Simulation summary

In the lab, Cd4CsAs3 (P4/mmm) shows a volume of 27.29 Å³/atom (200 K, diffraction). Cd4CsAs3 in P4/mmm was studied in SCAN+rVV10, where its volume equals 27.3 Å³/atom.
MoTiHf2N4 in P2/m was studied in MACE-MPA-0 (machine-learned potential), where its bulk modulus equals 246 GPa.
Within HSE06, ZrGe4SiN8 in R3m is found to have a theoretical smallest direct gap of 2.719 eV.
PbLaLiSeTe2 in Cmcm was studied in HSE06, where its theoretical smallest direct gap equals 2.207 eV.
Measurements on SrAl0.5Nb0.5O3 (alloy, Fm-3m) find a static permittivity of 19 (ceramic, microwave frequency, sintered at 1550 C in O2). NbAlSr2O6 in I4/m was studied in r2SCAN (remark: doubtful), where its static dielectric constant equals 25.6.
Within HSE06, AlYC in Cmcm is found to have a volume of 16.3 Å³/atom.
Within PET-OMAD-S (machine-learned potential), Au3YP in I4mm is found to have a volume of 18.9 Å³/atom.
Within TPSS, InNb2C MAX phase is found to have a volume of 15.9 Å³/atom.